Computed values

When the (110) surface of C1 Cr3 N1 [Cmcm] (10.5 Å thick film) is calculated with v2-sregTM, the density of states within about 0.2 eV of the Fermi energy is 0.905 states/eV per atom.
When the (111) surface of Mo1 Zn3 [Pm3̄m] (8.8 Å thick film) is calculated with DFT-r2SCAN, the density of states within about 0.2 eV of the Fermi energy is 0.585 states/eV per atom.
When the (110) surface of Al1 Ni1 Pd1 Rh1 [F4̄3m] (4.2 Å thick film) is calculated with HSE12s, the density of states within about 0.2 eV of the Fermi energy is 0.332 states/eV per atom, the spin polarization near the Fermi level is 5.02 % and the maximum local spin moment is 1.657 μ_B.
When the (110) surface of Ir1 Mn1 Ti1 Zn1 [F4̄3m] (4.2 Å thick film) is calculated with DFT-r2SCAN (remark: doubtful), the density of states within about 0.2 eV of the Fermi energy is 0.724 states/eV per atom, the spin polarization near the Fermi level is -41.12 % and the maximum local spin moment is 3.940 μ_B.
When the (001) surface of Au1 Li2 Sn2 [I4₁/amd] (9.8 Å thick film) is calculated with DFT-HSE06 (remark: doubtful), the density of states within about 0.2 eV of the Fermi energy is 0.406 states/eV per atom.
When the (111) surface of Ni2As [Fm-3m] (12.5 Å film) is calculated with DFT-r2SCAN, the density of states within about 0.2 eV of the Fermi energy is 0.880 states/eV per atom.
We ran N12 on the (110) surface of Mn1 Pd4 [I4/m] (4.3 Å thick film) (remark: not the ground state) and found that its density of states within about 0.2 eV of the Fermi energy is 1.020 states/eV per atom, its spin polarization near the Fermi level is 21.07 % and its maximum local spin moment is 3.926 μ_B.
We ran SG4 on Cu1 Ge2 Hf2 [C2/m] and found that its density of states within about 0.2 eV of the Fermi energy is 0.413 states/eV per atom.
We ran vdW-DF2 on Mn1 Ni3 [I4/mmm] (remark: not the ground state) and found that its density of states within about 0.2 eV of the Fermi energy is 1.695 states/eV per atom, its average Fermi velocity is 1.606 10⁵ m/s, its spin polarization near the Fermi level is 7.05 % and its maximum local spin moment is 2.798 μ_B. As measured, Mn1 Ni3 (Pm-3m) has an ordered moment of 3.5 μB (for Mn, neutron diffraction).
When Nb1 Pd4 Pt1 [Cmmm] is calculated with DFT-PBEsol, the density of states within about 0.2 eV of the Fermi energy is 0.708 states/eV per atom, the isotropic shear modulus μ (Hill approximation) is 90.57 GPa, the E_Hill is 239.3 GPa, the Poisson's ratio (Voigt–Reuss–Hill average) is 0.321, the longitudinal sound speed in the polycrystalline material is 5.100 km s⁻¹ and the aggregate shear-wave velocity VS is 2.619 km s⁻¹.
When the (112̄0) surface of Co1 Ni2 Sr1 [R3̄m] (8.0 Å thick film) is calculated with DFT-PBEsol, the density of states within about 0.2 eV of the Fermi energy is 1.212 states/eV per atom, the spin polarization near the Fermi level is -59.17 % and the maximum local spin moment is 1.715 μ_B.
When a thin (101)-oriented layer of Mn2 Ta1 Ti3 (approximately 11 Å thick, indexed in the ordered unit cell, with Re on the outermost Mn sites) is calculated with DFT-PBEsol, the density of states within about 0.2 eV of the Fermi energy is 0.932 states/eV per atom.
When the (112̄0) surface of Co1 Fe3 Mn3 [R3m] (6.1 Å thick film) is calculated with DFT-r2SCAN (remark: not the ground state), the density of states within about 0.2 eV of the Fermi energy is 0.635 states/eV per atom, the spin polarization near the Fermi level is -51.95 % and the maximum local spin moment is 4.197 μ_B.
When the (110) surface of Nb1 Ti2 Zn3 [P4/mmm] (6.0 Å thick film) is calculated with HISS+SOC, the density of states within about 0.2 eV of the Fermi energy is 0.544 states/eV per atom.
We ran DFT-HSE06 on Cu1 Ni2 Ti1 [P4/mmm] and found that its density of states within about 0.2 eV of the Fermi energy is 0.266 states/eV per atom and its average Fermi velocity is 6.007 10⁵ m/s.
We ran r²SCAN+rVV10 on the (010) surface of Al2 Ni2 Ru3 Ti3 [Amm2] (6.2 Å thick film) and found that its density of states within about 0.2 eV of the Fermi energy is 0.719 states/eV per atom.